YPd2Sn (Fm-3m)
functional: PBEsol
a: 6.694 angstrom
density: 9.312 g/cm³
average nearest-neighbor distance ⟨d$_{NN}$⟩: 2.898 angstrom
expt.: a = 6.719 Å (diffraction)

AuCu3-type Pt$_3$Y
functional: PBEsol
remark: doubtful
ρ(300 K): 13.8 μΩ·cm

Al$_2$BP$_3$ (P3m1, no. 156), -2.4% biaxial strain in the (0001) plane, other dimensions held
functional: HSE06
theoretical electronic band gap: 1.30 eV

zinc blende gallium arsenide (F$\bar{4}$3m, no. 216), at 3 GPa
functional: PBE+D3
V/N: 22.4 Å3/atom
expt.: GaAs (F-43m) at ambient pressure: volume 22.59 Å³/atom (diffraction)